DFT results

TASK gives a (110)-oriented Pb2SeTe surface (I41/amd, no. 141) (8.9 Å thick) a calculated electronic band gap of 1.96 eV. As measured, bulk PbSe0.5Te0.5 (alloy, Fm-3m) has a band gap of 0.3 eV (300 K, optical gap).